{"formula": "AgMgSb", "sg": "No. 63", "case": "compare: mixture", "xc": "PBE against the same mixture", "ΔE_PBE vs. competing-phase mixture [meV/atom]": 50}
{"formula": "Be5Ni2Co2Ti3", "sg": "No. 12", "xc": "PBEsol", "cell volume per atom [Å³/atom]": 10.7}
{"formula": "Rh4Y4Si7", "sg": "No. 8", "xc": "r2SCAN", "calculated density [g/cm³]": 5.92, "E_coh [eV atom⁻¹]": 5.75, "density of states at the Fermi level [per eV per atom]": 0.362}
{"formula": "NiSeS", "sg": "No. 7", "xc": "HSE06", "computed bandgap [eV]": 1.04}
{"formula": "Hg3Te2Cl2", "sg": "No. 199", "measured": "volume 29.01 Å³/atom (diffraction)", "xc": "r2SCAN+rVV10", "cell volume per atom [Å³/atom]": 28.8}
{"formula": "Be2Ti5B4", "sg": "No. 71", "xc": "PBEsol", "heat of formation [eV atom⁻¹]": -0.68}
{"formula": "NaCoRuCl6", "sg": "P312", "xc": "r2SCAN+U+rVV10", "max. atomic moment [μ_B]": 2.67, "magnetization [T]": 0.00}
{"formula": "BaNi4Se6", "sg": "C2/m", "xc": "HSE06", "computed lowest direct bandgap [eV]": 0.67}
{"formula": "ZnMn4Zr2N2", "sg": "No. 107", "xc": "r2SCAN+rVV10", "cell volume per atom [Å³/atom]": 13.3}
{"formula": "IrRhEr2", "sg": "No. 123", "case": "element: H", "xc": "r2SCAN", "remark": "4f levels left out", "computed bandgap of the H-filled structure [eV]": 0.00}
{"formula": "Al2NiS4", "sg": "No. 164", "xc": "r2SCAN+rVV10", "cell volume per atom [Å³/atom]": 19.3}
{"formula": "cubic double perovskite MnSr2TeO6", "xc": "r2SCAN", "cell volume per atom [Å³/atom]": 13.0}
{"formula": "TiVRh4Ga2", "sg": "P4/mmm", "xc": "PBE", "cell volume per atom [Å³/atom]": 14.2}
{"formula": "InAgS2", "sg": "No. 166", "measured": "InAgS2 (chalcopyrite, I-42d): density 5 g/cm³ (low-temperature form)", "xc": "PBE", "calculated density [g/cm³]": 5.85, "formation energy with respect to competing phases [meV/atom]": 92, "E_coh [eV atom⁻¹]": 3.09, "density of states at the Fermi level [per eV per atom]": 0.06}
{"formula": "Gd2Ga3Ge", "sg": "P-6m2", "xc": "r2SCAN", "calculated density [g/cm³]": 7.85, "E_coh [eV atom⁻¹]": 4.14, "density of states at the Fermi level [per eV per atom]": 0.31}
{"formula": "Tl2MnBr5", "sg": "P3", "xc": "r2SCAN+U+rVV10", "calculated density [g/cm³]": 5.12, "formation energy with respect to competing phases [meV/atom]": 83}